First-principles data

| formula | space group | system | theory | remark | result | observed |
|---|---|---|---|---|---|---|
| SbSAt | P21/m, monoclinic | - | HSE | - | calculated minimum direct band gap 1.996 eV; hole eff. mass (directional harmonic avg.) 1.420 m_e | - |
| LiCuIn2Te3Se | Cm | - | PET-OMat-S (machine-learned potential) | - | polycrystalline transverse sound velocity 1.745 km s⁻¹; θ_D^el 185.3 K | - |
| K2ScTlI6 | R3, rhombohedral | - | LDA | - | formation energy -1.48 eV per atom | - |
| Sr3OS2 | P-3m1 | - | GGA-PBEsol | - | formation energy -2.32 eV per atom | - |
| Y3PdZn2 | P-3m1, trigonal | - | WC | - | near-Fermi-level density of states (DOS, window half-width ≈ 0.2 eV) 0.584 states/eV per atom | - |
| Ca2HfZrSb4 | P2/m, monoclinic | - | vdW-DF2 | - | cell volume per atom 30.4 Å^3/atom | - |
| Sc4Se3SCl4 | Fmm2, orthorhombic | - | HSE06+D3(BJ) | - | calculated minimum direct band gap 2.425 eV | - |
| Ta2AuAl | P4/mmm, tetragonal | - | HSEsol | without LO-TO splitting | ω_max(Γ) 362 cm-1 | - |
| LiAgS | Cmme, orthorhombic | - | GGA-PBEsol | without LO-TO splitting | ω_max(Γ) 387 cm-1 | - |
| zinc-blende BeS | - | ε_biax = -2% in the (111) plane | GGA-PBEsol | - | energy difference ΔE with respect to the unstrained lattice 9.074 meV per atom; average in-plane normal stress (+ tensile, − compressive) -5.029 GPa | - |
| AuGaSe2 | P-4m2, tetragonal | - | r²SCAN | - | formation energy -0.35 eV per atom | - |
| NiCuSb2 | P-3m1, trigonal | ε_biax = -2% in the (11-20) plane | HSE | - | wavenumber of the lowest-lying optical phonon at the Brillouin zone centre (negative if imaginary) 112.1 cm-1 | - |
| SrPdGa3 | I4mm, tetragonal | - | PET-OMat-S (machine-learned potential) | - | formation energy -0.59 eV per atom | - |
| Na2BaO2 | P-3m1, trigonal | - | LDA | doubtful | hole eff. mass (directional harmonic avg.) 2.056 m_e | - |
| AgGaSe2 | P42/m, tetragonal | - | PET-OMAD-S (machine-learned potential) | - | cell volume per atom 29.3 Å^3/atom | AgGaSe2 (I-42d): volume = 24.26 Å³/atom (diffraction) |
| Pt3Sn2Pb | R32, rhombohedral | - | r2SCAN+SOC | - | cell volume per atom 20.9 Å^3/atom | - |
| Nb5Ag | Cmmm, orthorhombic | under uniaxial strain of -1.5% in the [100] direction | r2SCAN+D3(BJ) | - | near-Fermi-level density of states (DOS, window half-width ≈ 0.2 eV) 0.917 states/eV per atom; energy difference ΔE with respect to the unstrained lattice 1.932 meV per atom; uniaxial stress (+ tensile, − compressive) -2.260 GPa | - |
| MgAl2SnO6 | R3 | +1.5% biaxial strain in the (0001) plane | LDA | - | cell volume per atom 9.7 Å^3/atom | - |
| Na2MoBr6 | R-3, rhombohedral | under uniaxial strain of -3% in the [11-20] direction | PBEsol+SOC | - | magnetization M 0.22 Bohr magnetons per atom | - |
| La2NiAg | P4/mmm, tetragonal | - | SevenNet-0 (machine-learned potential) | without LO-TO splitting | ω_max(Γ) 100 cm-1 | - |
| Ti2SiAsTe2 | P-4m2, tetragonal | - | rVV10 | - | formation energy -0.53 eV per atom | - |
| NbCuSe2 | P63mc | - | v2-sregTM | - | near-Fermi-level density of states (DOS, window half-width ≈ 0.2 eV) 0.063 states/eV per atom | - |
| CsSrIrH6 | F-43m, cubic | - | RPA@r2SCAN | - | formation energy -0.45 eV per atom | - |
| H2CdO2 | Cm, monoclinic | ε_biax = +1% in the (001) plane | GLLB-SC | - | calculated minimum direct band gap 3.999 eV | - |